Calculated properties

orthorhombic PtGe (-0.75% (100) biaxial strain) was studied in HSE12s+SOC, where its volume equals 16 Å^3/atom. As measured, unstrained PtGe (Pnma) has a volume of 16.08 Å³/atom (diffraction). alpha-Pt₂Si was studied in TM, where its volume equals 15 Å^3/atom. Experimentally, it has a volume of 15.49 Å³/atom (diffraction). ordered Si₀.₅Ge₀.₅ (P-6m2, No. 187) (+1% (0001) biaxial strain) was studied in DFT-LDA, where its volume equals 21 Å^3/atom. Within r2SCAN+rVV10, SnSe₂ (I-42d, No. 122) is found to have a volume of 30 Å^3/atom. In the lab, SnSe2 (P-3m1) shows a volume of 25.74 Å³/atom (diffraction).